Computed values

DFT (r2SCAN) run on theta-dinickel silicide (space group P6_3/mmc, No. 194) finished: volume = 10.7 Å³/atom [measured: volume = 10.22 Å³/atom (diffraction)]
GFN1-xTB (tight binding) run on Si4GeSn3 (space group P2, No. 3) finished: volume = 24.8 Å³/atom
rSCAN run on K2PdC2 (space group P-3m1), -1.2% uniaxial strain along [0001] finished: volume = 23.4 Å³/atom
DFT-PBEsol run on Cs3ZnCl5 (space group I4/mcm, No. 140) finished: volume = 33.2 Å³/atom [measured: volume = 34.39 Å³/atom (292 K, diffraction)]
AM05 run on B2 RuTa (space group Pm-3m) finished: volume = 15.5 Å³/atom [measured: volume = 16.19 Å³/atom (diffraction)]
DFT-PBE run on Ta3NbO8 (space group P2/m) finished: volume = 12.0 Å³/atom
PBEsol+U run on ZrTiO4 (space group P-4m2) finished: volume = 10.5 Å³/atom
PET-OMat-S (machine-learned potential) run on Ga5BAs6 (space group P3m1, No. 156) finished: volume = 22.1 Å³/atom